Calculated properties

- AgAlSnS4 in I-4, (001)-plane biaxial strain: +0.8%: B1WC computed direct band gap 2.805 eV
- TiSnS4 in P-3m1, +2.25% (0001) biaxial strain, out-of-plane dimension fixed: rev-vdW-DF2 computed direct band gap 0.473 eV
- GaScGe2O7 in C2: PBEsol computed direct band gap 3.455 eV
- AgIn3As2Te2 in P-4m2: B3PW91 computed direct band gap 0.604 eV
- ScInGaN3 in P3m1, +1.5% uniaxial strain along [0001]: PBEsol computed direct band gap 1.627 eV
- MgTe in F-43m: PBEsol computed direct band gap 2.347 eV [measured: band gap 3.67 eV (2 K)]
- rhombohedral Bi2Te3 in R-3m: optB88-vdW computed direct band gap 0.194 eV [measured: smallest direct gap 0.18 eV]
- calcium hafnium oxide in C2/m: PBE0+SOC computed direct band gap 5.996 eV